| formula | space group | system | measured | method | remark | mean atomic volume [A^3/atom] |
|---|---|---|---|---|---|---|
| rhombohedral Ga₅N₄ | #166 | - | - | HSE06+D3(BJ) | - | 10.0 |
| Ni₂SiO₄ spinel | - | - | volume 9.30 Å³/atom (296 K, diffraction) | SevenNet-0 (machine-learned potential) | - | 9.6 |
| Pb5C4Ge | Cm | - | - | DFT (PBEsol) | - | 20.6 |
| rhombohedral NaLa₂FeO₆ | #148 | - | - | hybrid DFT (HSE06) | - | 12.3 |
| rhombohedral Hg₂Ga₂O₅ | #160 | - | - | DFT (r2SCAN) | - | 12.8 |
| Ga2AlN3 | I-4m2 | - | - | DFT (r2SCAN) | - | 11.1 |
| monoclinic WNb | #11 | - | - | DFT (PBEsol) | - | 16.4 |
| tetragonal ZrWCoSi₂ | #119 | - | - | BEEF-vdW | - | 15.4 |
| YSc2C2 | P-3m1 | - | - | DFT (r2SCAN) | - | 18.3 |
| monoclinic Na₂Li₂HfO₄ | #12 | - | - | PET-OMat-S (machine-learned potential) | - | 12.2 |
| VRh2Cu | Ama2 | - | - | DFT (r2SCAN) | - | 13.0 |
| RuIn2 | P4/mmm | - | - | vdW-DF3-opt1 | - | 20.8 |
| NbW7 | P4/mmm | - | - | DFT (PBEsol) | - | 15.9 |
| Rb2CaMgBi2 | P-4m2 | - | - | SOGGA | - | 37.8 |
| trigonal RaCd₂Bi₂ | #164 | - | - | DFT (r2SCAN) | - | 36.2 |
| monoclinic HfSc₂Cu₃Al₆ | #12 | - | - | r2SCAN+SOC | - | 16.0 |
| TiPd5Sb | P4/mmm | - | - | DFT (PBEsol) | - | 16.4 |
| orthorhombic WSi₃C₄ | #38 | -4.5% biaxial strain in the (001) plane | - | GFN1-xTB (tight binding) | - | 11.4 |
| orthorhombic BeHg₂Se₂Te | #44 | - | - | DFT (PBEsol) | - | 26.0 |
| hexagonal HfTiSi | #189 | - | - | DFT (PBEsol) | - | 16.8 |
| MgAgPdAu | Pmmm | - | - | DFT (PBEsol) | - | 16.0 |
| orthorhombic La₂PdGa | #38 | - | - | OFR2 | doubtful: it relaxed to a cell whose proportions differ from the given one's by over 8% | 25.8 |
| monoclinic La₂TeSeS | #10 | - | - | r2SCAN+D3(BJ) | - | 33.9 |
| Lu2O2Te | P-3m1 | -0.5% biaxial strain in the (10-10) plane | - | r2SCAN+D4 | - | 17.6 |